First-principles data

Crystal & Space group & Case & Functional & Remark & Result & expt. \\
\hline
zinc-blende gallium bismuthide & - & neutral interstitial Bi (Bi$_{\mathrm{i}}$), simulation box of 32 atoms & DFT-PBEsol & - & largest displacement of a host atom 2.380 Å & - \\
N$_{4}$SiSnZn$_{2}$ & Pc & - & PBE+D3(BJ) & - & electron effective mass 0.20 m_0 & - \\
FeMn$_{2}$Ni & P4/mmm & - & MACE-MPA-0 (machine-learned potential) & - & incompressibility 137 GPa & - \\
zinc-blende SiGe & F-43m & - & DFT-PBEsol & - & longitudinal wave velocity of the polycrystalline aggregate 6.324 km/s; isotropic aggregate V$_{S}$ 3.819 km/s; Debye temperature Θ$_{D}$ from the average sound velocity 453.8 K & - \\
(001)-oriented GeO$_{4}$Si surface & C2 & thickness t = 12.7 Å & DFT-PBEsol & - & E$_{surf}$ 1.27 J m-2 & - \\
LiZnPS4 & I-4 & (100) surface, 8.6 Å film & DFT-PBE & - & theoretical smallest direct gap 2.808 eV & - \\
chalcopyrite-type zinc tin phosphide & - & - & PBE0@PBE & - & theoretical smallest direct gap 2.308 eV & band gap = 1.45 eV (298 K) \\
(0001)-oriented LiMg$_{2}$ surface & P6$_{3}$/mmc & thickness t = 15.1 Å & MEAM (force field) & - & E$_{surf}$ 0.72 J m-2 & - \\
Hf$_{3}$O$_{8}$Zr & Amm2 & - & DFT-PBEsol & - & a 3.561 Å; b-axis lattice constant 7.120 Å; c 10.29 Å & - \\
Sr3NBi & Pm-3m & - & DFT-r2SCAN & - & ω$_{max}$(Γ) of the simulation cell 383.0 1/cm & - \\
(100)-oriented PdSi$_{2}$Ti surface & P2$_{1}$/m & thickness t = 9.7 Å & DFT-PBEsol & - & DOS near E$_{F}$ (about ±0.2 eV) 0.503 states/eV per atom & - \\
Lu$_{2}$NbO$_{8}$Ta & P2 & - & DFT-r2SCAN & - & cell volume per atom 11.9 A^3/atom & - \\
Hf2RuNi & P4/mmm & (110) surface, 4.5 Å film & DFT-PBE & - & mean nearest-neighbour distance 2.561 Å; slab thickness between the outermost nuclei 2.259 Å; separation of the closest pair of atoms 2.543 Å & - \\
C-type lutetium pyrosilicate & - & - & DFT-PBE & - & theoretical smallest direct gap 4.752 eV & optical gap = 7.15 eV (10 K, exciton peak in synchrotron VUV luminescence excitation) \\
α-H$_{2}$KN & - & - & DFT-PBEsol & doubtful: it includes the strain energy of another functional's geometry & E$_{form}$ -0.41 eV atom⁻¹ & formation enthalpy = -128.9 kJ/mol (single crystal, 298 K) \\
ScInO3 & R3c & - & DFT-PBEsol & - & elastic stiffness c44 71.22 GPa; polycrystalline Poisson's ratio ν (Hill average) 0.323; longitudinal wave velocity of the polycrystalline aggregate 6.898 km/s; isotropic aggregate V$_{S}$ 3.528 km/s; Debye temperature Θ$_{D}$ from the average sound velocity 511.2 K & - \\
(11-20)-oriented Al$_{2}$As$_{2}$In$_{3}$P$_{3}$ surface & R3m & thickness t = 8.2 Å & r2SCAN+D4 & doubtful: it includes the strain energy of another functional's geometry & E$_{surf}$ 0.76 J m-2 & - \\
(11-20)-oriented wurtzite cadmium selenide surface & - & thickness t = 6.5 Å & HSE06@PBE & - & theoretical smallest direct gap 2.587 eV & bulk CdSe (wurtzite, P63mc): band gap = 1.73 eV \\
Al$_{3}$CuLa & I4mm & - & DFT-PBE & - & cell volume per atom 19.8 A^3/atom & - \\
bismuth telluride & R-3m & two-dimensional structure, 2-layer stack & HSE06@PBE & - & valence band maximum below the vacuum level 5.08 eV & Bi2Te3 (R-3m): ionisation energy = 5.3 eV (photoemission threshold) \\
SSeSn$_{2}$ & Amm2 & two-dimensional structure, 2-layer stack & rev-vdW-DF2 & doubtful & valence band maximum below the vacuum level 4.53 eV & - \\
strontium titanate & Pm & - & DFT-PBEsol & - & a 3.890 Å; b-axis lattice constant 3.890 Å; c 3.904 Å & - \\
AlCu$_{6}$Ti & Pmm2 & - & DFT (LDA) & - & theoretical E$_{g}$ 0.00 eV & - \\
ScNiSi & Pnma & Hf substituting for Sc, 25% Hf & DFT-PBE & - & a 6.427 Å; b-axis lattice constant 3.999 Å; c 6.963 Å; ⟨d⟩ from the doped site to its 16 NNs 2.982 Å; atomic volume change ΔΩ/Ω$_{0}$ -0.446 % & - \\